C15 TaV2 (space group Fd-3m); PET-MAD-S 1.6 (machine-learned potential); longitudinal speed of sound in a polycrystal: 5.127 km/s; transverse speed of sound in a polycrystal: 2.736 km/s; elastic Debye temperature: 369.7 K [lab value: Debye temperature 295 K (polycrystal, from elastic constants, resonant ultrasound spectroscopy)]
tetragonal TaRuCo₂ (space group P4/mmm, No. 123); DFT-r2SCAN; density of states within about 0.2 eV of the Fermi level: 0.889 states/eV per atom; mean Fermi velocity: 3.468 10⁵ m/s; Drude plasma energy (mean over directions): 5.029 eV; Drude plasma energy (in the basal plane): 4.730 eV; Drude plasma energy (along c): 5.577 eV; resistivity times mean free path, ρλ (mean over directions): 7.282 10⁻¹⁶ Ω m²
rhombohedral lithium hexafluoroarsenate(V) (space group R-3, No. 148); PET-OMAD-S (machine-learned potential); volume: 12.3 Å³ per atom
tetragonal NaSnSi (space group P4/nmm, No. 129); DFT-r2SCAN; volume: 26.5 Å³ per atom
CuAu-ordered Ga₂PAs, (001) in-plane biaxial strain of -3%, no out-of-plane cell relaxation; DFT-PBEsol; mean distance to the nearest neighbour: 2.339 Å; shortest distance from As to its first shell of neighbours: 2.385 Å; longest distance from As to its first shell of neighbours: 2.385 Å
purple plague (AuAl2) (space group Fm-3m); DFT-PBEsol (remark: without LO-TO splitting); highest zone-center phonon frequency: 265 cm⁻¹
LaAgSb2 (space group P4/nmm), at 8 GPa; DFT-PBEsol; lattice constant a: 4.282 Å; lattice constant c: 10.13 Å; density: 8.764 g/cm³; mean distance to the nearest neighbour: 2.938 Å; shortest distance from Ag to its first shell of neighbours: 2.794 Å; longest distance from Ag to its first shell of neighbours: 3.028 Å [lab value: LaAgSb2 (tetragonal high-temperature phase, P4/nmm) at ambient pressure: a = 4.39, c = 10.84 Å]
cristobalite-type boron arsenate, (001)-plane biaxial strain: +0.5%; GW (G0W0 from PBEsol); theoretical smallest direct gap: 8.146 eV